DFT results

| compound | space group | case | functional | remark | result | experiment |
|---|---|---|---|---|---|---|
| Pt8Al | I4/mmm | -1% uniaxial strain along [001] | MEAM (force field) | - | total energy per atom referenced to zero strain 0.693 meV atom⁻¹; applied uniaxial stress (σ > 0 for tension) -1.474 GPa | - |
| Pb$_2$Ge$_3$C | Cm | at a pressure of 4 GPa | PBEsol | - | atomic volume 22.4 A^3/atom | - |
| Mn$_2$FePtNi$_2$ | P3m1 | - | LDA | - | average DOS within approximately ±0.2 eV of the Fermi level 1.213 states/eV per atom; spin polarisation near the Fermi level -16.61 %; maximum site-projected spin moment 3.239 Bohr magnetons | - |
| CH$_3$BrClF | Pnma | - | LDA | doubtful: it includes the strain energy of another functional's geometry | E$_f$ -0.51 eV/atom | - |
| AlSe | P6$_3$mc | - | rVV10 | - | stiffness matrix element C33 37.88 GPa; stiffness matrix element C44 7.82 GPa; Voigt-Reuss-Hill Poisson ratio ν$_{VRH}$ 0.268 | - |
| Ti$_3$TaMn$_4$ | C2/m | - | HSE06 | - | calculated band gap 0.00 eV | - |
| wurtzite ZnTe | P63mc | - | r2SCAN | - | atomic volume 28.6 A^3/atom | volume = 27.59 Å³/atom (diffraction) |
| Zr6FeCu5 | Immm | - | PBEsol | - | mass per unit volume 7.713 g/cc; average distance from each atom to its closest neighbor 2.726 Å; lattice parameter a 4.532 Å; unit-cell edge length b 6.479 Å; c 13.51 Å; mean distance d$_{avg}$ of the 14 nearest atoms from the Cu site 2.967 Å | - |
| Y$_2$NbVO$_8$ | I$\bar{4}$m2 | - | r2SCAN | - | atomic volume 14.0 A^3/atom | - |
| KPbF3 | Pm-3m | - | TPSS | - | wavenumber of the lowest-lying optical phonon at the Brillouin zone centre (negative if imaginary) -97.09 cm-1 | - |
| MgCuMo$_2$O$_8$ | P2 | - | PBEsol | - | average DOS within approximately ±0.4 eV of the Fermi level 0.227 states/eV per atom; spin polarisation near the Fermi level -73.52 %; maximum site-projected spin moment 0.599 Bohr magnetons | - |
| AgNiS2 | P63/mmc | - | PBEsol+DMFT | - | largest long-lived d-shell local moment in the paramagnetic state 0.284 Bohr magnetons; maximum instantaneous local moment of a d shell 1.149 Bohr magnetons; quasiparticle mass renormalisation 1.378 | - |
| Ru2RhNi2Ga5 | R-3m | -0.5% uniaxial strain along [0001] | LDA | - | atomic volume 12.5 A^3/atom | - |
| β-Li$_3$TaO$_4$ | - | +1% uniaxial deformation along [001] | r2SCAN | - | total energy per atom referenced to zero strain 0.335 meV atom⁻¹; applied uniaxial stress (σ > 0 for tension) 1.617 GPa | - |
| CaIrO3-type MgGeO$_3$ | - | - | r2SCAN | - | atomic volume 9.1 A^3/atom | MgGeO3 (C2/c): volume = 10.88 Å³/atom (293 K, diffraction) |
| orthorhombic Bi$_2$S$_3$ | - | -3% uniaxial deformation along [001] | rev-vdW-DF2 | - | orientationally averaged effective hole mass (harmonic average) 0.772 m₀; total energy per atom referenced to zero strain 4.137 meV atom⁻¹; applied uniaxial stress (σ > 0 for tension) -1.740 GPa | - |
| ordered SnPbS$_{0.5}$Se$_{1.5}$ | P3m1 | at a pressure of 3 GPa | evGW0@r2SCAN | - | calculated band gap 0.71 eV | - |
| rock salt LuBi | Fm$\bar{3}$m | -1.5% uniaxial deformation along [001] | WC | - | average DOS within approximately ±0.2 eV of the Fermi level 0.152 states/eV per atom; mean magnitude of the group velocity on the Fermi surface 7.683 10⁵ m/s; total energy per atom referenced to zero strain 3.327 meV atom⁻¹; applied uniaxial stress (σ > 0 for tension) -2.444 GPa | - |
| HfTi$_3$CrC$_5$ | R3m | - | r2SCAN | - | E$_f$ -0.76 eV/atom | - |
| TaAs2BiO10 | Fmm2 | at 8 GPa | LDA | - | average DOS within approximately ±0.4 eV of the Fermi level 0.337 states/eV per atom | - |
| Mn$_5$FeCo$_4$ | P4/mmm | - | MEAM (force field) | - | arithmetic mean of the Voigt and Reuss shear moduli 37.58 GPa; Young's modulus (Voigt–Reuss–Hill average) 105.1 GPa; stiffness matrix element C11 180.6 GPa; stiffness matrix element C12 173.6 GPa; stiffness matrix element C13 160.1 GPa; stiffness matrix element C33 204.1 GPa | - |
| Hf$_2$TiS$_4$Se$_2$ | Cm | ε$_{biax}$ = +1% in the (001) plane, all other strains zero | HSE06+D3 | - | calculated band gap 1.12 eV | - |
| LiCdBN$_2$ | I$\bar{4}$m2 | - | PET-OMAD-S (machine-learned potential) | - | wavenumber of the lowest-lying optical phonon at the Brillouin zone centre (negative if imaginary) 148.5 cm-1 | - |
| Sr$_3$Zn$_2$Sn$_2$ | Immm | - | r2SCAN | - | E$_f$ -0.60 eV/atom | - |